formula & symmetry & system & functional & remark & result & lab value \\
\hline
SnS (tin monosulfide) & Cmc21 & sheet, N = 5 layers & OFR2 & - & calculated minimum direct band gap 1.277 eV & bulk SnS (alpha-SnS, orthorhombic Pnma): smallest direct gap = 1.3 eV (single crystal, 300 K, spectroscopic ellipsometry) \\
(010) CsF3Na2 surface & Immm & film 6.9 angstroms in thickness & PBEsol & - & calculated minimum direct band gap 4.823 eV & - \\
(001) F2O3Sr4 surface & C2/m & film 15.3 angstroms in thickness & LDA & - & calculated minimum direct band gap 3.267 eV & - \\
(100) BaRb2Se4Sn2 surface & C2/m & film 8.1 angstroms in thickness & HSE12 & - & calculated minimum direct band gap 2.374 eV & - \\
CaRb2S4Zn2 & C2/m & - & HSE06 & - & calculated minimum direct band gap 3.447 eV & - \\
(11-20) LaMg8Sb6 surface & R-3 & film 8.1 angstroms in thickness & PBEsol & doubtful: the gap is so narrow that the bands may be crossed or inverted & calculated minimum direct band gap 0.084 eV & - \\
Mg2N3Ta & Cmc21 & - & TASK & - & calculated minimum direct band gap 4.162 eV & - \\
(010) F6K3La surface & C2/m & film 10.0 angstroms in thickness & HISS+SOC & - & calculated minimum direct band gap 7.997 eV & - \\
(010) O2S2SnSr2 surface & C2/m & film 7.6 angstroms in thickness & PBEsol & - & calculated minimum direct band gap 1.939 eV & - \\
(11-20) GaSe2Y surface & R-3m & film 4.0 angstroms in thickness & HSE06 & - & calculated minimum direct band gap 2.553 eV & - \\
KLaSSe & R3m & - & HSE06 & - & calculated minimum direct band gap 3.568 eV; hole effective mass (harmonic mean over directions) 0.715 mₑ & - \\
KCuO2 (potassium cuprate(III)) & Cmcm & (100) surface plane, film 6.7 angstroms in thickness & HSE06 & - & calculated minimum direct band gap 2.522 eV & - \\
(100) CsNaPo surface & P4/nmm & film 8.0 angstroms in thickness & PBEsol & - & calculated minimum direct band gap 1.309 eV & - \\
CoPS (cobalt phosphosulfide) & P21/c & (110) surface plane, film 11.3 angstroms in thickness & r2SCAN & doubtful: the gap is so narrow that the bands may be crossed or inverted & calculated minimum direct band gap 0.157 eV & - \\
(11-20) AsLa2P surface & R-3m & film 4.3 angstroms in thickness & PBEsol & - & calculated minimum direct band gap 1.032 eV & - \\
(10-10) AlO3Si surface & P-31m & film 16.4 angstroms in thickness & HSE06 & - & calculated minimum direct band gap 5.186 eV & - \\
PdPtSe4 & C2/m & sheet, layer number N = 1 & HSE06+D3(BJ) & - & calculated minimum direct band gap 1.601 eV & - \\
LiO (lithium peroxide) & Pnma & (110) surface plane, film 7.9 angstroms in thickness & HSE12s & - & calculated minimum direct band gap 4.559 eV & bulk LiO (P63/mmc): optical gap = 3.0 eV (powder, 295 K, UV/Vis diffuse reflectance) \\
SrAl2TiO6 & C2/c & (100) surface, 7.8 Å film & LDA & - & calculated minimum direct band gap 4.406 eV & - \\
AgGaTe2 (silver gallium telluride) & P21/c & (010) surface plane, film 12.2 angstroms in thickness & r2SCAN & - & calculated minimum direct band gap 1.479 eV & bulk AgGaTe2 (chalcopyrite, I-42d): band gap = 1.32 eV (direct) \\
MgHg2Se3 & Imm2 & (100) surface, 10.8 Å film & HSE06 & - & calculated minimum direct band gap 1.748 eV & - \\
RbIO3 & Pmn21 & - & HSE06 & - & calculated minimum direct band gap 4.117 eV & RbIO3 (R3m): optical gap = 4.0 eV (at an unstated temperature) \\
BaSrTe2 & P4/mmm & - & HSE06 & - & calculated minimum direct band gap 2.383 eV & - \\
ScNbO4 (scandium niobate) & C2/c & (010) surface plane, film 15.7 angstroms in thickness & HSE06 & doubtful: the cells may differ in a second way, such as a distortion that only some of them made, so their differences needn't come from the stated change & calculated minimum direct band gap 5.022 eV & bulk ScNbO4 (monoclinic wolframite-type, P2/c): band gap = 4.8 eV (powder, UV-vis diffuse reflectance) \\